Simulation summary

Mo(110) clean surface, reaction MoO2Cl2 → MoOCl2* + O* (dissociative adsorption), lateral cell area of 1.12 nm² | rev-vdW-DF2//r²SCAN+rVV10 (remark: r2SCAN+rVV10 missed its lab check on barriers; a lower path may exist; other bonds change too) | E<sub>a</sub> from the start of the path: 0.02 eV | relative energy of the transition state (zero = separated reactants): -4.42 eV | reverse activation energy: 0.54 eV
amorphous Si<sub>2</sub>N<sub>2</sub>O (1.7 NH<sub>2</sub>/nm², 3.4 OH/nm², 3.4 NH/nm²), reaction N-H* + Ge2H6 → N-GeH3* + GeH4, cell footprint 1.18 nm², gas pressure set to 10 Pa | transition-state theory on ωB97M-V//r²SCAN+rVV10 (remark: not checked against measurements; its edge-sharing tetrahedra may be unusually reactive; one patch of a glass that a learned potential made; the slab has a lower form; with estimated vibrations) | log10 of the rate coefficient for desorption of the gaseous product in s⁻¹ at 250 °C: 12.6
amorphous In-Ga oxide (In:Ga = 3:1), O atom (bonded to 4 In at 2.11 to 2.26 Å), defect-free, quenched sample 1 | DFT (r2SCAN) (remark: such values missed their lab check; a learned potential made the glass) | ¹⁷O QCC (C_Q): -2.80 MHz | quadrupolar asymmetry parameter η<sub>Q</sub>: 0.84
orthorhombic YNiAl<sub>4</sub> (Cmcm, orthorhombic), relaxed using the r2SCAN functional, a the shortest axis and b the longest | LAK | mean Fermi velocity v<sub>F</sub>: 6.63 ×10⁵ m/s
bromellite (beryllium oxide), magnesium dopant on a beryllium site (Mg<sub>Be</sub>), charge state 0, orientational average | HSE06 (partly with r²SCAN force constants) + T-matrix and Boltzmann transport (remark: the same calculation in r2SCAN missed its lab check) | defect density required to reduce the lattice thermal conductivity by 10% at 300 K: 1e+19 cm⁻³ | defect density required to reduce the lattice thermal conductivity by 50% at 300 K: 1.3e+20 cm⁻³
tetragonal Ta<sub>2</sub>CrB<sub>2</sub> (P4/mbm, tetragonal) | DFT (r2SCAN) | lattice parameter along the a axis: 5.914 Å | unit-cell edge length c: 3.224 Å [observed: a = 5.905, c = 3.231 Å (powder, experimental cell quoted from ICSD 613557)]
clean W(110) surface, reaction MoF6 → MoF4* + F* + F* (in which further bonds part too), cell footprint 1.13 nm², gas pressure set to 10 Pa | transition-state theory on r²SCAN+rVV10 (remark: this method missed its lab check on sticking probabilities; a higher saddle may lie on the way; a structure isn't fully relaxed; other bonds change too; the saddle may be that of another motion; with estimated vibrations) | Arrhenius E<sub>a</sub> of the reaction from the adsorbed state at 250 °C: 0.27 eV | log10 of the attempt frequency for reaction from the adsorbed state in s⁻¹ at 250 °C: 12.6 | log10 of the rate constant from the adsorbed state in s⁻¹ at 250 °C: 9.9 | log10 of the backward rate constant (s⁻¹) at 250 °C: -12.8 | decadic logarithm of the reaction probability per incident molecule at 250 °C: 0.0
solid-phase Ru(C<sub>6</sub>H<sub>4</sub>F<sub>3</sub>S)(C<sub>5</sub>H<sub>5</sub>), 2 formula units per primitive cell of the P-1 molecular crystal | PBE0-D4//rev-vdW-DF2 (remark: the same calculation in rev-vdW-DF2 missed its lab check on differences between like compounds) | static-lattice sublimation energy: 86.8 kJ mol⁻¹ | latent heat of sublimation at 298 K: 81.0 kJ mol⁻¹ | D4 dispersion contribution to the static sublimation energy: 93.0 kJ mol⁻¹
Sc7Cl10 (C2/m) | RPBE//rev-vdW-DF2 (remark: not checked against measurements; has imaginary modes; open d shells are described poorly without a U) | Gibbs formation energy at 200 °C under 1 bar Cl<sub>2</sub>, from solid Sc, harmonic phonons: -1.393 eV atom⁻¹ | Gibbs formation energy at 300 °C under 1 bar Cl<sub>2</sub>, from solid Sc, harmonic phonons: -1.346 eV atom⁻¹ | Gibbs formation energy at 400 °C under 1 bar Cl<sub>2</sub>, from solid Sc, harmonic phonons: -1.300 eV atom⁻¹
amorphous Al2O3 with 7.2 OH per nm², C atom (bonded to 3 H and C) of intact adsorbed EtSH, coverage 0.90 per nm² | HSE06 ΔSCF on r²SCAN+rVV10 geometries (remark: its lab check passed, but had no case like this; one small patch, and a learned potential made the glass; the surface is metastable, as it has a lower form) | C 1s core ionization energy (relative to the vacuum level of the surface with no adsorbate, calibrated using one experimental peak): 290.28 eV
gaseous ZnMe2(PMe3), name: dimethyl(trimethylphosphine)zinc | binary-encounter-Bethe (BEB) theory on Hartree-Fock orbitals with an ωB97M-V threshold (remark: not checked against measurements) | k<sub>ion</sub> (Maxwellian electrons, k<sub>BT</sub> = 2 eV): 8.7e-16 m³/s | k<sub>ion</sub> (Maxwellian electrons, k<sub>BT</sub> = 3 eV): 5.6e-15 m³/s | k<sub>ion</sub> (Maxwellian electrons, k<sub>BT</sub> = 5 eV): 3.1e-14 m³/s | k<sub>ion</sub> (Maxwellian electrons, k<sub>BT</sub> = 10 eV): 1.5e-13 m³/s
antipolar orthorhombic HfO<sub>2</sub> (Pbca) with 6.25% of the cations replaced by Nb and 3.12% of the anions by N, no applied stress, one SQS realization with cell contents Hf<sub>30</sub>Nb<sub>2</sub>O<sub>62</sub>N<sub>2</sub> | DFT (r2SCAN) (remark: not checked against measurements) | energy difference from the polar Pca2_1 phase, E − E(Pca2_1): -13.9 meV per formula unit